hexagonal BaHgO2 (P63/mmc) by hybrid DFT (HSE06) → volume per atom 24 Å³/atom; vs lab value: BaHgO2 (P6322): volume = 20.59 Å³/atom (diffraction)
hexagonal Li3Ca3SbP2 (P-62m) by DFT (PBE) → volume per atom 21 Å³/atom
VCoAs2 (P-3m1) by DFT (r2SCAN) → volume per atom 15 Å³/atom
tetragonal SrCoRhSi2 (P4/nmm), non-spin-polarized by DFT (r2SCAN) → volume per atom 17 Å³/atom
tetragonal CsNa2Mn3As3 (P4/nmm) by DFT (r2SCAN) → volume per atom 24 Å³/atom
tetragonal Co8N (P4/mmm) by DFT (r2SCAN) → volume per atom 10 Å³/atom
tetragonal AgF4 (I41md) by DFT (PBE) → volume per atom 15 Å³/atom
rhombohedral Cs2HfTe6 (R32) by r2SCAN+rVV10 → volume per atom 46 Å³/atom
hexagonal Cs2NiPdCl6 (P-6m2) by r2SCAN+U → volume per atom 26 Å³/atom
orthorhombic K2PdBi2 (Cmcm) by DFT (PBE) → volume per atom 38 Å³/atom
NaHg2TiF6 (P-1) by r2SCAN+U → volume per atom 18 Å³/atom
NbSBr (R3m) by DFT (r2SCAN) → volume per atom 23 Å³/atom
Mn3Ru3AlAs2 (P-62m) by DFT (r2SCAN) → volume per atom 15 Å³/atom
rhombohedral Ag3Co4O8 (R-3m) by DFT (r2SCAN) → volume per atom 11 Å³/atom
cubic Cu3MnFeS4 (F-43m) by DFT (r2SCAN) → volume per atom 17 Å³/atom
monoclinic Fr2RbMnO4 (P21/m) by r2SCAN+U → volume per atom 23 Å³/atom
monoclinic Li5MnO4 (C2/m) by DFT (PBE) → volume per atom 10 Å³/atom
hexagonal NaRh6AlSi3 (P-6m2) by DFT (r2SCAN) → volume per atom 14 Å³/atom
orthorhombic Ba2OI2 (Ibam) by r2SCAN+rVV10 → volume per atom 35 Å³/atom
orthorhombic CsFe(OH)F3 (Pnma) by DFT (r2SCAN) → volume per atom 14 Å³/atom
monoclinic CoPt3O4 (C2/c) by r2SCAN+U → volume per atom 12 Å³/atom
monoclinic TiMoBr2Cl4 (P2/c) by r2SCAN+U+rVV10 → volume per atom 26 Å³/atom
cubic Ta3Sb (Pm-3n) by DFT (PBE) → volume per atom 19 Å³/atom; vs lab value: volume = 18.24 Å³/atom (diffraction)
CsCa(OH)3 (R3c) by r2SCAN+rVV10 → volume per atom 13 Å³/atom
orthorhombic TaRuSi (Pnma) by DFT (PBE) → volume per atom 15 Å³/atom
orthorhombic LaHgAlTe4 (I222) by DFT (r2SCAN) → volume per atom 32 Å³/atom
orthorhombic NaMnTiI7 (Cmc21) by DFT (PBE) → volume per atom 61 Å³/atom
tetragonal Cs2VF5 (P4/mmm) by r2SCAN+U → volume per atom 22 Å³/atom
hexagonal ZrOsB (P-62m) by DFT (r2SCAN) → volume per atom 13 Å³/atom
monoclinic Tl2Hg3O4 (C2/c) by r2SCAN+rVV10 → volume per atom 19 Å³/atom
orthorhombic GdCrC2 (Amm2) by DFT (r2SCAN) → volume per atom 13 Å³/atom
orthorhombic SrCaO2 (Pmmn) by r2SCAN+rVV10 → volume per atom 15 Å³/atom